Formula; Symmetry; System; Theory; Remark; Result; expt.
orthorhombic Nb₂Ru₅Ir; Amm2; -; r²SCAN; -; "density 12.58 g/cm³; mean distance to the nearest neighbour 2.694 Å; lattice constant a 4.379 Å; lattice constant b 5.533 Å; lattice constant c 9.625 Å; mean distance from the Nb site to its 12 nearest neighbours 2.746 Å"; -
rhombohedral PbGeS₂; R3̄m; -; HSE; -; "density 6.207 g/cm³; mean distance to the nearest neighbour 2.797 Å; lattice constant a 4.008 Å; lattice constant c 19.84 Å; mean distance from the Ge site to its 6 nearest neighbours 2.745 Å"; -
trigonal SrLaPt₂Ga₂; P3̄m1; -; r²SCAN; -; "density 8.896 g/cm³; mean distance to the nearest neighbour 2.778 Å; lattice constant a 4.387 Å; lattice constant c 8.467 Å; mean distance from the La site to its 12 nearest neighbours 3.231 Å"; -
cubic Sr₂AuAs; Fm3̄m; -; r²SCAN; -; "density 6.725 g/cm³; mean distance to the nearest neighbour 3.297 Å; lattice constant a 7.615 Å; mean distance from the As site to its 8 nearest neighbours 3.297 Å"; -
Mg5HgO6; P-6m2; -; HSE; -; "density 4.677 g/cm³; mean distance to the nearest neighbour 2.060 Å; lattice constant a 3.584 Å; lattice constant c 13.34 Å; mean distance from the Hg site to its 5 nearest neighbours 2.267 Å"; -
orthorhombic Na₄TlI₅; Immm; -; HSE; -; "density 4.222 g/cm³; mean distance to the nearest neighbour 3.247 Å; lattice constant a 4.640 Å; lattice constant b 6.716 Å; lattice constant c 23.50 Å; mean distance from the Tl site to its 6 nearest neighbours 3.445 Å"; -
rhombohedral Ca₂AsI; R3̄m; -; GGA-PBEsol; -; "density 3.927 g/cm³; mean distance to the nearest neighbour 3.001 Å; lattice constant a 4.330 Å; lattice constant c 22.03 Å; mean distance from the As site to its 6 nearest neighbours 2.884 Å"; a = 4.397, c = 22.29 Å (diffraction)
cubic TaAuCuZn; F4̄3m; -; r²SCAN; -; "density 13.78 g/cm³; mean distance to the nearest neighbour 2.707 Å; lattice constant a 6.252 Å; mean distance from the Ta site to its 8 nearest neighbours 2.707 Å"; -
trigonal BaCaZn₂Pb₂; P3̄m1; -; r²SCAN; -; "density 6.982 g/cm³; mean distance to the nearest neighbour 2.992 Å; lattice constant a 4.772 Å; lattice constant c 8.715 Å; mean distance from the Pb site to its 3 nearest neighbours 2.792 Å"; -
MgLaNi2Sb2; P-3m1; -; r²SCAN; -; "density 7.169 g/cm³; mean distance to the nearest neighbour 2.716 Å; lattice constant a 4.369 Å; lattice constant c 7.345 Å; mean distance from the Sb site to its 10 nearest neighbours 2.920 Å"; -
trigonal Ti₃HfAl₈; P3m1; -; r²SCAN; -; "density 4.612 g/cm³; mean distance to the nearest neighbour 2.687 Å; lattice constant a 5.145 Å; lattice constant c 8.448 Å; mean distance from the Ti site to its 16 nearest neighbours 3.049 Å"; -
trigonal RbHgScF₆; P312; -; HSE; -; "density 4.167 g/cm³; mean distance to the nearest neighbour 2.154 Å; lattice constant a 5.926 Å; lattice constant c 5.831 Å; mean distance from the Sc site to its 6 nearest neighbours 2.027 Å"; -
tetragonal AgHg₂GaTe₄; I4̄2m; -; r²SCAN; -; "density 6.840 g/cm³; mean distance to the nearest neighbour 2.715 Å; lattice constant a 6.463 Å; lattice constant c 12.66 Å; mean distance from Hg to its 4 nearest neighbours 2.840 Å"; -
cubic SrMg₄Sc; F4̄3m; uniaxial [110] strain of +1.6%; r²SCAN; -; "density 2.338 g/cm³; mean distance to the nearest neighbour 3.205 Å; shortest distance from Sc to its first shell of neighbours 3.543 Å; longest distance from Sc to its first shell of neighbours 3.773 Å; mean transverse strain -0.345 %"; -
hexagonal ZnN₂; P6/mmm; -; GGA-PBEsol; -; "density 4.012 g/cm³; mean distance to the nearest neighbour 1.546 Å; lattice constant a 2.749 Å; lattice constant c 5.906 Å; mean distance from the Zn site to its 10 nearest neighbours 2.831 Å"; -
hexagonal V₄In₃; P6/mmm; -; GGA-PBEsol; "not the ground state; doubtful"; "density 7.652 g/cm³; lattice constant a 5.412 Å; lattice constant c 4.689 Å; mean distance from the V site to its first shell of neighbours 2.975 Å"; -
orthorhombic IrPt₂; Immm; -; r²SCAN; -; "density 21.61 g/cm³; mean distance to the nearest neighbour 2.736 Å; lattice constant a 2.787 Å; lattice constant b 3.884 Å; lattice constant c 8.269 Å; mean distance from the Ir site to its 12 nearest neighbours 2.761 Å"; -
HfTaZn; Fmmm; -; r²SCAN; -; "density 13.28 g/cm³; mean distance to the nearest neighbour 2.678 Å; lattice constant a 4.974 Å; lattice constant b 9.225 Å; lattice constant c 9.260 Å; mean distance from the Zn site to its 10 nearest neighbours 2.717 Å"; -
cubic KTaO₃; -; uniaxial [110] strain of +1.5%; r²SCAN; -; "density 6.926 g/cm³; mean distance to the nearest neighbour 2.162 Å; shortest distance from O to its first shell of neighbours 1.995 Å; longest distance from O to its first shell of neighbours 2.007 Å; mean transverse strain -0.381 %"; unstrained KTaO3 (cubic perovskite, Pm-3m): density 7.022 g/cm³ (calculated from crystal structure)
rhombohedral La₂O₃; R3̄c; -; r²SCAN; -; "density 6.160 g/cm³; mean distance to the nearest neighbour 2.398 Å; lattice constant a 6.244 Å; lattice constant c 15.61 Å; shortest distance from La to another atom 2.398 Å"; La2O3 (P-3m1): density 6.51 g/cm³ (theoretical full density)
HgCd3Se2Te2; Cmm2; -; r²SCAN; -; "density 6.156 g/cm³; mean distance to the nearest neighbour 2.713 Å; lattice constant a 9.000 Å; lattice constant b 9.002 Å; lattice constant c 6.333 Å; mean distance from the Hg site to its 4 nearest neighbours 2.769 Å"; -
orthorhombic LaCuGa₂Al; Imm2; -; r²SCAN; -; "density 6.402 g/cm³; mean distance to the nearest neighbour 2.589 Å; lattice constant a 4.236 Å; lattice constant b 4.258 Å; lattice constant c 10.61 Å; mean distance from the Cu site to its 5 nearest neighbours 2.453 Å"; -
orthorhombic Zr₂TiV₃O₂; Imm2; -; GGA-PBEsol; -; "density 6.473 g/cm³; mean distance to the nearest neighbour 2.090 Å; lattice constant a 4.530 Å; lattice constant b 5.817 Å; lattice constant c 8.084 Å; mean distance from Ti to its 2 nearest neighbours 2.053 Å"; -
tetragonal Hf₄RuCo; I422; -; r²SCAN; -; "density 12.90 g/cm³; mean distance to the nearest neighbour 2.716 Å; lattice constant a 6.287 Å; lattice constant c 5.694 Å; mean distance from the Hf site to its 4 nearest neighbours 2.716 Å"; -